DFT results

Na6O2BrI in P4/mmm, -0.5% biaxial strain in the (100) plane
functional: rSCAN
theoretical band gap: 2.47 eV

D022 CrNi3, at 6 GPa
functional: GGA-PBEsol
density of states within about 0.2 eV of the Fermi level: 0.926 states/eV per atom
mean Fermi velocity: 2.523 10⁵ m/s
spin polarisation near the Fermi level: 32.79 %
largest spin moment on one atom: 1.128 μB

Nb3AsP2 in Cm, no. 8, Cm-type order, 42% pairs of dissimilar atoms
functional: GGA-PBEsol
density of states within about 0.4 eV of the Fermi level: 0.278 states/eV per atom
energy relative to the Cm order with 25% unlike pairs: 3.942 meV/atom

In3GaAs4 in R3m
functional: HSE06
theoretical band gap: 0.34 eV
measured: In3GaAs4 (alloy, F-43m): band gap 0.57 eV (13 K, photoluminescence)

indium monosulfide (InS) in C2/m, no. 12, in the InSe lattice
functional: PBE0
theoretical smallest direct gap: 2.604 eV
measured: unstrained InS (orthorhombic, Pnnm): smallest direct gap 2.58 eV (single crystal, 10 K, optical absorption)

iron(II) selenide (FeSe) in P4/nmm, no. 129, ε_biax = -1.5% in the (001) plane, all other strains zero
functional: LDA
remark: doubtful
density of states within about 0.2 eV of the Fermi level: 0.782 states/eV per atom
mean Fermi velocity: 2.497 10⁵ m/s

zinc-blende GaAs in F-43m, +4.5% uniaxial strain along [110], other dimensions held
functional: bond-order (force field)
remark: without LO-TO splitting
highest zone-center phonon: 290 cm-1
measured: unstrained GaAs (F-43m): highest zone-centre phonon 267.5 cm⁻¹ (zone-centre TO phonon)

BaSrZr2O6 in Amm2
functional: GGA-PBE
remark: doubtful
hole mass (harmonic mean over directions): 1.317 m_e

CuMoP2S6 in C2
functional: rev-vdW-DF2
density: 3.537 g/cm³
mean distance to the nearest neighbour: 2.131 Å
lattice constant a: 5.905 Å
lattice constant b: 10.38 Å
lattice constant c: 6.621 Å
β of the conventional cell: 106.8 °

InH2Cl in P6/mmm
functional: PET-OMAD-S (machine-learned potential)
formation energy: 0.06 eV/atom

Sc2CuO4 in R3m
functional: GGA-PBEsol
remark: doubtful
magnetic moment: 0.14 μB/atom

Mg2SnSiN4 in I-4, -1.5% biaxial strain in the (100) plane
functional: GGA-PBE
theoretical band gap: 2.07 eV

In2GaAlN4 in P2_1, no. 4, strained +4.5% in shear between [100] and [010]
functional: GGA-PBEsol
mean distance to the nearest neighbour: 1.963 Å
shortest distance from Al to its first shell of neighbours: 1.876 Å
longest distance from Al to its first shell of neighbours: 1.964 Å

defect chalcopyrite zinc indium selenide, (001) in-plane biaxial strain of +2%
functional: PET-OMAD-S (machine-learned potential)
energy relative to the unstrained cell: 2.935 meV/atom
mean in-plane stress, positive in tension: 0.867 GPa

WMoO4 in P-6m2, no. 187
functional: rev-vdW-DF2
theoretical band gap: 0.43 eV

ReSSe in P-3m1, no. 164, (0001) in-plane biaxial strain of +3%
functional: LDA
density of states within about 0.2 eV of the Fermi level: 1.097 states/eV per atom

K2TiO3 in Immm
functional: MACE-MPA-0 (machine-learned potential)
shear modulus (Hill average): 43.95 GPa
Young's modulus (Hill average): 110.0 GPa
Poisson's ratio (Hill average): 0.251
longitudinal speed of sound in a polycrystal: 6.194 km/s
transverse speed of sound in a polycrystal: 3.571 km/s
elastic Debye temperature: 490.1 K

CoRh in P3m1, no. 156
functional: LDA
density of states within about 0.2 eV of the Fermi level: 1.450 states/eV per atom
spin polarisation near the Fermi level: -10.29 %
largest spin moment on one atom: 1.620 μB

Li2GeO3 in Cmc21, -0.5% biaxial strain in the (010) plane
functional: GGA-PBE
remark: doubtful
hole mass (harmonic mean over directions): 2.912 m_e

In6AlP7 in I-4m2, +3% biaxial strain in the (001) plane
functional: MACE-MPA-0 (machine-learned potential)
volume: 26.3 Å³/atom

Ta3Si4As2 in C222
functional: PET-OMat-S (machine-learned potential)
bulk modulus: 162 GPa

WMoO6 in Pm, no. 6, ε_biax = +2% in the (001) plane, all other strains zero
functional: rev-vdW-DF2
theoretical band gap: 1.62 eV

SnSi2GeO8 in C2, no. 5, +3.6% uniaxial deformation along [010]
functional: GGA-PBEsol
remark: without LO-TO splitting
highest zone-center phonon: 1071 cm-1

Gd12Ni6Pb in Im-3
functional: PBE+U
magnetic moment: 4.66 μB/atom